{"formula": "Ga4PAs3", "sg": "P3m1", "xc": "r²SCAN", "a-axis length [Å]": 3.955, "cell length c [Å]": 13.05, "theoretical density [g/cm³]": 5.021, "mean NN distance [Å]": 2.416}
{"formula": "In2Al2N3P", "sg": "Cm", "case": "+1% uniaxial strain along [001]", "xc": "r²SCAN", "a-axis length [Å]": 12.74, "unit cell dimension b [Å]": 3.494, "cell length c [Å]": 6.099, "theoretical density [g/cm³]": 4.880, "mean NN distance [Å]": 2.022, "shortest center-to-vertex distance in the P coordination polyhedron [Å]": 2.271}
{"formula": "NaPRb2", "sg": "#194", "case": "+0.75% biaxial strain in the (0001) plane", "xc": "HSE", "a-axis length [Å]": 5.334, "cell length c [Å]": 11.18, "theoretical density [g/cm³]": 2.712, "mean NN distance [Å]": 3.323, "shortest center-to-vertex distance in the Rb coordination polyhedron [Å]": 3.566, "distance from Rb to its farthest first-shell neighbor [Å]": 3.791}
{"formula": "Sc2Se2Te", "sg": "#71", "xc": "r²SCAN", "a-axis length [Å]": 3.984, "unit cell dimension b [Å]": 5.376, "cell length c [Å]": 12.67, "theoretical density [g/cm³]": 4.595, "mean NN distance [Å]": 2.742}
{"formula": "HSY", "sg": "#187", "xc": "r²SCAN", "a-axis length [Å]": 3.744, "cell length c [Å]": 3.748, "theoretical density [g/cm³]": 4.453, "mean NN distance [Å]": 2.394, "shortest center-to-vertex distance in the S coordination polyhedron [Å]": 2.861, "distance from S to its farthest first-shell neighbor [Å]": 2.861}
{"formula": "GaAl5P5As", "sg": "Cm", "case": "-2% biaxial strain in the (001) plane", "xc": "r²SCAN", "a-axis length [Å]": 16.62, "unit cell dimension b [Å]": 3.819, "cell length c [Å]": 7.883, "theoretical density [g/cm³]": 2.961, "mean NN distance [Å]": 2.351, "shortest center-to-vertex distance in the As coordination polyhedron [Å]": 2.395}
{"formula": "orthorhombic tridymite (O2Si)", "sg": "#20", "case": "-1% biaxial strain in the (100) plane", "xc": "HSE", "a-axis length [Å]": 5.002, "unit cell dimension b [Å]": 8.769, "cell length c [Å]": 8.264, "theoretical density [g/cm³]": 2.202, "mean NN distance [Å]": 1.604, "shortest center-to-vertex distance in the Si coordination polyhedron [Å]": 1.599, "measured": "O2Si (C2221): a = 5.034, b = 8.755, c = 8.212 Å (diffraction, on the paper's own axes); unstrained O2Si (α-tridymite, C2221): density = 2.26 g/cm³ (natural mineral)"}
{"formula": "Ca2P2Sr", "sg": "#164", "xc": "r²SCAN", "a-axis length [Å]": 4.706, "cell length c [Å]": 7.493, "theoretical density [g/cm³]": 2.655, "mean NN distance [Å]": 2.924}
{"formula": "As2Au3CsRb2", "sg": "#166", "xc": "r²SCAN", "a-axis length [Å]": 6.435, "cell length c [Å]": 20.82, "theoretical density [g/cm³]": 6.971, "mean NN distance [Å]": 2.927}
{"formula": "Al2AsP", "sg": "#166", "xc": "r²SCAN", "a-axis length [Å]": 3.626, "cell length c [Å]": 36.07, "theoretical density [g/cm³]": 3.878, "mean NN distance [Å]": 2.553, "shortest center-to-vertex distance in the As coordination polyhedron [Å]": 2.602, "distance from As to its farthest first-shell neighbor [Å]": 2.642}
{"formula": "Ag5Ba", "sg": "#216", "xc": "GGA-PBEsol", "a-axis length [Å]": 7.949, "theoretical density [g/cm³]": 8.948, "mean NN distance [Å]": 2.955}
{"formula": "InAl2As3", "sg": "Imm2", "case": "-3.6% biaxial strain in the (001) plane", "xc": "r²SCAN", "a-axis length [Å]": 3.959, "unit cell dimension b [Å]": 11.88, "cell length c [Å]": 6.021, "theoretical density [g/cm³]": 4.615, "mean NN distance [Å]": 2.452, "shortest center-to-vertex distance in the As coordination polyhedron [Å]": 2.418}
{"formula": "Ga2In3P4Sb", "sg": "#160", "case": "+0.8% biaxial strain in the (0001) plane", "xc": "r²SCAN", "a-axis length [Å]": 4.164, "cell length c [Å]": 50.97, "theoretical density [g/cm³]": 4.747, "mean NN distance [Å]": 2.486, "shortest center-to-vertex distance in the Ga coordination polyhedron [Å]": 2.370, "distance from Ga to its farthest first-shell neighbor [Å]": 2.499}
{"formula": "Cu6InMg", "sg": "#187", "xc": "r²SCAN", "a-axis length [Å]": 5.350, "cell length c [Å]": 4.325, "theoretical density [g/cm³]": 8.060, "mean NN distance [Å]": 2.575}
{"formula": "Rb3KH4", "sg": "Pm-3m", "xc": "r²SCAN", "a-axis length [Å]": 5.929, "theoretical density [g/cm³]": 2.386, "mean NN distance [Å]": 2.965, "avg. distance from Rb to its 6 NNs [Å]": 2.965}
{"formula": "NaLaIn2Cl6", "sg": "R3", "xc": "r²SCAN", "a-axis length [Å]": 7.681, "cell length c [Å]": 18.64, "theoretical density [g/cm³]": 3.161, "mean NN distance [Å]": 2.845, "avg. distance from In to its 6 NNs [Å]": 3.223}